| formula | space group | system | measured | theory | remark | result |
|---|---|---|---|---|---|---|
| Lu$_{2}$LiO$_{3}$H | Immm, #71 | - | - | DFT-PBEsol | - | mass density 10.03 g/cm³; average distance from each atom to its closest neighbor 1.943 Å; length of lattice vector a 3.258 Å; unit cell dimension b 3.499 Å; cell length c 11.79 Å; ⟨d⟩ from the Lu site to its 9 NNs 2.364 Å |
| CuAu-I-type PdMn | - | +1% uniaxial strain along [001] | - | DFT-r2SCAN | - | net magnetic moment μ 0.0 Bohr magnetons per atom |
| hexagonal-diamond Ge | P6$_{3}$/mmc, #194 | +2.4% biaxial strain in the (11-20) plane | - | DFT-PBEsol | - | lowest zone-center optical phonon frequency (negative if imaginary) 54.64 cm⁻¹ |
| In$_{6}$Ga$_{2}$Mn | P$\bar{6}$2m, #189 | - | - | DFT-r2SCAN | - | lowest zone-center optical phonon frequency (negative if imaginary) 34.76 cm⁻¹ |
| CuNa$_{2}$AsTe$_{4}$ | I$\bar{4}$2m, #121 | - | - | DFT-PBEsol | without LO-TO splitting | ω$_{max}$(Γ) 202 cm⁻¹ |
| In$_{2}$Ir$_{2}$La | I4/mmm, #139 | - | - | MACE-MPA-0 (machine-learned potential) | - | average volume per atom 23 Å^3/atom |
| MnNbPt2 | P4/mmm | - | - | DFT-HSE06 | - | mean density of states in a window of roughly ±0.2 eV centred on E$_{F}$ 0.348 states/eV per atom; spin polarization near the Fermi level -28.66 %; modulus of rigidity (Hill average) 91.97 GPa; Hill-averaged Young's modulus 237.6 GPa; stiffness matrix element C11 245.5 GPa; stiffness matrix element C12 141.5 GPa |
| TlNaSeS$_{2}$ | Cc, #9 | - | - | TASK | - | electron effective mass m* 0.63 m_e |
| CO$_{2}$ | P4$_{3}$2$_{1}$2, #96 | - | CO2 (Pa-3): Poisson's ratio 0.26 (80 K), longitudinal speed of sound 2.9 km/s (80 K, sound velocity measurement by Yamashita and Kato), transverse speed of sound 1.65 km/s (80 K, sound velocity measurement by Yamashita and Kato); CO2 (solid, Pa-3): Debye temperature 140 K (calorimetric, from low-temperature heat capacity) | PET-OMAD-S (machine-learned potential) | - | stiffness matrix element C44 198.0 GPa; polycrystalline Poisson's ratio ν (Hill average) 0.108; polycrystalline longitudinal sound velocity 9.947 km/s; transverse acoustic velocity v$_{T}$ in polycrystalline form 6.592 km/s; Debye temperature from elastic constants 1096 K |
| KB$_{3}$S$_{5}$ | P1, #1 | - | - | DFT-r2SCAN | - | theoretical direct band gap 2.933 eV |
| GaNb$_{5}$ | P2/m, #10 | -0.75% uniaxial strain along [100] | - | DFT-HSE06 | - | average volume per atom 17 Å^3/atom |
| AlYN$_{2}$ | P3m1, #156 | - | - | DFT-r2SCAN | - | electron effective mass m* 0.26 m_e |
| Cd5Hg2S6Se | Imm2 | - | - | DFT-HSE06 | - | length of lattice vector a 4.197 Å; unit cell dimension b 4.197 Å; cell length c 41.50 Å; mass density 5.610 g/cm³; average distance from each atom to its closest neighbor 2.562 Å |
| B7N6As | R3m | - | - | DFT-PBEsol | - | theoretical E$_{g}$ 0.0 eV |
| TlScF6 | R-3 | +3.6% uniaxial strain along [0001] | - | DFT-HSE06 | - | theoretical direct band gap 6.210 eV |
| GaSc$_{3}$ | I4/mmm, #139 | - | - | DFT-PBEsol | doubtful: the cell is unstable against strain in DFT | stiffness matrix element C11 52.72 GPa; stiffness matrix element C12 109.0 GPa; stiffness matrix element C13 47.77 GPa; stiffness matrix element C33 94.34 GPa; stiffness matrix element C44 39.79 GPa |
| TiY$_{2}$CaO$_{6}$ | R3, #146 | on the lattice of CaIn2TiO6 | - | MS-PBEl | - | theoretical direct band gap 4.088 eV |
| GaGeSbSe$_{4}$ | R3m, #160 | - | - | DFT-r2SCAN | doubtful: it includes the strain energy of another functional's geometry | ΔH$_{f}$ -0.3 eV/atom |
| Pd$_{4}$Y$_{3}$LaO$_{10}$ | Pm, #6 | +2.4% biaxial strain in the (001) plane | - | DFT-PBEsol | - | E(ε) − E(0) 9.725 meV/atom; ⟨σ$_{∥}$⟩ (tension positive) 4.875 GPa |
| CsCl-type FeSi | - | +2% biaxial strain in the (111) plane, other dimensions held | unstrained FeSi (cubic B20, P213): highest zone-centre phonon 436 cm⁻¹ (Raman scattering) | PET-MAD-S 1.6 (machine-learned potential) | without LO-TO splitting | ω$_{max}$(Γ) 344 cm⁻¹ |
| BiYK$_{2}$S$_{4}$ | P2/m, #10 | - | - | DFT (LDA) | - | electron effective mass m* 0.39 m_e |
| Te | P3$_{1}$21, #152 | +0.5% uniaxial strain along [0001] | unstrained Te (P3121): band gap 0.33 eV (298 K) | GW (G0W0 from r2SCAN) | - | theoretical E$_{g}$ 1.0 eV |
| Pt5Zn3 | R-3m | - | - | MS0 | - | average volume per atom 14 Å^3/atom |
| PbO2 | I41/amd | - | - | DFT-r2SCAN | - | energy per atom referenced to the Pnnm structure 76.42 meV/atom |